B1 chromium(III) nitride was studied in r²SCAN (remark: not the ground state; doubtful), where its volume per atom equals 9.2 Å³/atom. When CrN (Fm-3m) is measured, the volume is 8.92 Å³/atom (diffraction). HfTiTa2Se8 in P-1 was studied in rev-vdW-DF2, where its volume per atom equals 22.4 Å³/atom. Within r²SCAN, Fr1 Hg1 Li1 Se2 in I4̄m2, no. 119 is found to have a volume per atom of 29.6 Å³/atom. Within r²SCAN, Ag2 As3 Ge4 P3 in P1, no. 1 is found to have a volume per atom of 22.3 Å³/atom. Within PBEsol, La1 Si1 Zn1 in I4₁md, no. 109 is found to have a volume per atom of 21.7 Å³/atom. Br5 Cs2 Li1 Na2 in C2/m, no. 12 was studied in r²SCAN, where its volume per atom equals 33.7 Å³/atom. Al3 Cu12 Sn1 in P6̄m2, no. 187 was studied in PBEsol, where its volume per atom equals 12.6 Å³/atom. Within MEAM (force field), Ni5 V1 in C2/m, no. 12 is found to have a volume per atom of 11.7 Å³/atom. Within r²SCAN, Ca4 S5 Sr1 in C2/m, no. 12 is found to have a volume per atom of 24.0 Å³/atom. Cd8 O3 S2 Se1 Te2 in Pmm2, no. 25 was studied in PBEsol, where its volume per atom equals 23.4 Å³/atom. Within PET-OMat-S (machine-learned potential), Y3Ag2Si4 in C2/m is found to have a volume per atom of 20.2 Å³/atom. Ca1 Pt2 Y1 in Amm2, no. 38 was studied in PET-OMAD-S (machine-learned potential), where its volume per atom equals 21.6 Å³/atom. Zr3Ti5Co2Ag6 in I4mm was studied in r²SCAN, where its volume per atom equals 17.4 Å³/atom. BaSrNH in Cm was studied in PBEsol, where its volume per atom equals 20.4 Å³/atom. Bi2 Sc2 Se1 Te1 in P4mm, no. 99 was studied in r²SCAN, where its volume per atom equals 26.3 Å³/atom. LiAlSe₂ (lithium aluminum diselenide) in I4̄2d, no. 122 was studied in r²SCAN, where its volume per atom equals 23.1 Å³/atom. Co1 Fe2 Nb3 Ti6 in Cmmm, no. 65 was studied in PBEsol, where its volume per atom equals 14.7 Å³/atom. chalcopyrite silver gallium disulfide was studied in r²SCAN, where its volume per atom equals 21.5 Å³/atom. In experiments on it, the volume is 21.15 Å³/atom (diffraction). Within SevenNet-l3i5 (machine-learned potential), As1 Sb7 Sc6 Y2 in Imm2, no. 44 is found to have a volume per atom of 26.1 Å³/atom. Co1 Ni1 Si2 Ti2 in Pmc2₁, no. 26 was studied in PET-OMat-S (machine-learned potential), where its volume per atom equals 13.1 Å³/atom. Ga1 Se1 Zr3 in Cmcm, no. 63 was studied in PBEsol, where its volume per atom equals 20.5 Å³/atom. Within r²SCAN, Al1 Ga1 In2 P3 Sb1 in Pm, no. 6 is found to have a volume per atom of 25.1 Å³/atom. Within r2SCAN+D3(BJ)-ATM, Hf1 S2 Se2 V1 in Cm, no. 8 is found to have a volume per atom of 21.7 Å³/atom. Within r2SCAN+SOC, Au1 Ca4 Pd2 in R3̄m, no. 166 is found to have a volume per atom of 25.2 Å³/atom. Ba8N4BrClI2 in P2/m was studied in PBEsol (remark: doubtful: it relaxed to a cell whose proportions differ from the given one's by over 8%), where its volume per atom equals 29.0 Å³/atom. Within PBEsol, Ag1 Au3 in P6₃/mmc, no. 194 is found to have a volume per atom of 16.9 Å³/atom. Cr1 Ru5 V6 in Immm, no. 71 was studied in r²SCAN, where its volume per atom equals 13.1 Å³/atom. Within r²SCAN, La1 O4 Sr1 in C2/m, no. 12 is found to have a volume per atom of 16.1 Å³/atom. Within r2SCAN+D4, Ag5 In1 Sr1 in I4̄m2, no. 119 is found to have a volume per atom of 20.7 Å³/atom. Within PBEsol, F8 Sr1 Y2 in C2/m, no. 12 is found to have a volume per atom of 13.0 Å³/atom. Ge1 Mg1 O8 Si2 Zn1 in Cm, no. 8 was studied in r²SCAN, where its volume per atom equals 10.6 Å³/atom. Within PET-MAD-S 1.6 (machine-learned potential), Rb2NbF2Br4 in C2/m is found to have a volume per atom of 30.3 Å³/atom.